When Cd4Zn2SeTe5 (space group P3m1) (+3% biaxial strain in the (0001) plane) is calculated with HSE06, the calculated minimum vertical band gap is 1.300 eV, the strain-induced change in total energy is 13.83 meV per atom and the direction-averaged in-plane stress σ_ip (positive for tension) is 2.220 GPa.

We ran WC on RhTlF6 (space group R-3) (remark: doubtful) and found that its hole effective mass (harmonic mean over directions) is 5.710 mₑ.

When In3P2As (space group Pmm2) is calculated with GFN1-xTB (tight binding), the isotropic shear modulus μ (Hill approximation) is 19.17 GPa, the VRH Young's modulus is 52.18 GPa, the Poisson's ratio (Hill) is 0.361, the empirically estimated Vickers hardness is 2.895 GPa, the longitudinal acoustic velocity (polycrystalline average) is 4.227 km/s and the transverse wave speed c_T in a polycrystalline solid is 1.972 km/s.

We ran PET-OMat-S (machine-learned potential) on CuPd2Sc (space group I4/mmm) and found that its mean atomic volume is 16 Å³ per atom.

We ran MS0 on Rb2ThPbS4 (space group P2/m) and found that its hole effective mass (harmonic mean over directions) is 0.633 mₑ.

When Al5Cu3 (space group Amm2) is calculated with r2SCAN+SOC, the electronic DOS in a window of about ±0.2 eV centered on the Fermi energy is 0.306 states/eV per atom.

We ran r²SCAN on AlAuRh2 (space group P4/mmm) and found that its enthalpy of formation is -0.4 eV/atom.

When Zr4AuSnC2 (space group P-6m2) is calculated with HSE06, the electronic DOS in a window of about ±0.2 eV centered on the Fermi energy is 0.516 states/eV per atom.

When TaN (space group P-62m) (-1.6% biaxial strain in the (0001) plane) is calculated with GGA-PBEsol (remark: without LO-TO splitting), the highest phonon wavenumber at q = 0 (without LO–TO splitting) is 742 cm-1.

We ran PET-OMAD-S (machine-learned potential) on In4GaAs3Sb2 (space group R3m) (+1.5% biaxial strain in the (11-20) plane) and found that its mean atomic volume is 30 Å³ per atom.

We ran SevenNet-0 (machine-learned potential) on NiAlP (space group P-6m2) (on the lattice of MgNiP) (remark: without LO-TO splitting) and found that its highest phonon wavenumber at q = 0 (without LO–TO splitting) is 379 cm-1.

When AlSbSiS (space group P3m1) is calculated with MACE-MPA-0+D3(BJ) (machine-learned potential), the enthalpy of formation is -0.3 eV/atom.

When Ti4C2SnP (space group P-6m2) is calculated with GGA-PBEsol, the elastic stiffness c33 is 320.6 GPa, the elastic stiffness c44 is 133.1 GPa, the Poisson's ratio (Hill) is 0.216, the longitudinal acoustic velocity (polycrystalline average) is 7.594 km/s, the transverse wave speed c_T in a polycrystalline solid is 4.570 km/s and the elastic Debye temperature θ_D is 633.6 K.

When Mo2ZrN3 (space group P-6m2) is calculated with r²SCAN, the calculated density is 8.457 g/cm^3, the average distance from each atom to its closest neighbor is 2.166 Å, the cell parameter a is 2.957 Å, the c is 16.87 Å and the avg. NN distance at the Mo site (6 neighbors) is 2.156 Å.

When WNbGeC3 (space group P3m1) is calculated with BEEF-vdW, the electronic DOS in a window of about ±0.2 eV centered on the Fermi energy is 0.439 states/eV per atom.

In experiments on CuAu (P4/mmm), the volume is 14.39 Å³/atom (diffraction). When CuAu (space group C2/m) is calculated with PET-MAD-S 1.6 (machine-learned potential), the mean atomic volume is 15 Å³ per atom.